{"formula": "orthorhombic Ag3InSb2 (silver indium antimonide)", "sg": "Cmcm", "xc": "hybrid DFT (HSE06)", "remark": "doubtful: it includes the strain energy of another functional's geometry", "E_form [eV/atom]": 0.06}
{"formula": "NaHg2InS4", "sg": "Cm", "xc": "DFT (PBEsol)", "cell volume per atom [Å^3/atom]": 25.9}
{"formula": "CsLiTeBr4Cl2", "sg": "C2", "case": "at 4 GPa", "xc": "optB88-vdW", "calculated electronic band gap [eV]": 2.35}
{"formula": "orthorhombic NiAg intermetallic", "sg": "Pmma", "xc": "DFT (r2SCAN)", "remark": "doubtful", "G_H [GPa]": 30.36, "modulus of elasticity (Hill average) [GPa]": 84.84, "Hill-averaged Poisson ratio": 0.397, "polycrystalline longitudinal sound velocity [km s⁻¹]": 4.232, "polycrystalline shear wave velocity [km s⁻¹]": 1.747, "Debye temperature Θ_D from the average sound velocity [K]": 244.8}
{"formula": "orthorhombic TiBi2Sb (titanium bismuth antimonide)", "sg": "Cmc21", "case": "on the lattice of HfBi2Sb", "xc": "DFT (r2SCAN)", "average distance from each atom to its closest neighbor [Å]": 3.017, "mean Ti-site bond distance (CN = 9) [Å]": 3.084}
{"formula": "trigonal Cr4Co2CAs", "sg": "P-3m1", "xc": "DFT (LDA)", "electronic DOS in a window of about ±0.2 eV centered on the Fermi energy [states/eV per atom]": 1.090}
{"formula": "B2 NpAs", "xc": "DFT (PBEsol)", "cell volume per atom [Å^3/atom]": 20.2, "experiment": "NpAs (Fm-3m): volume 24.67 Å³/atom (diffraction)"}
{"formula": "Ga2AlN2P", "sg": "P63mc", "case": "-4.5% uniaxial strain along [1-100]", "xc": "DFT (LDA)", "electronic DOS in a window of about ±0.4 eV centered on the Fermi energy [states/eV per atom]": 0.070}
{"formula": "rhombohedral Ca2Rh3Zn intermetallic", "sg": "R-3m", "case": "+2% uniaxial strain along [0001], other dimensions held", "xc": "DFT (PBEsol)", "calculated electronic band gap [eV]": 0.00}
{"formula": "monoclinic Al2Sn2TeSe", "sg": "P2/m", "xc": "SG4", "calculated electronic band gap [eV]": 0.00}
{"formula": "tetragonal Sr2MgHgAs4 (strontium magnesium mercury arsenide)", "sg": "I-4m2", "xc": "PET-MAD-S 1.6 (machine-learned potential)", "min. optical phonon freq. at Γ (imag. as negative) [cm⁻¹]": -214.8}
{"formula": "tetragonal GdNbO4", "xc": "CHGNet 0.3.0 (machine-learned potential)", "cell volume per atom [Å^3/atom]": 13.2}